First-principles data

Crystal  Theory  Theoretical VBM–CBM gap [eV]  lab value
YbAlO3 perovskite  HSE06 hybrid DFT  4.61  optical gap = 5.0 eV (295 K, optical absorption edge)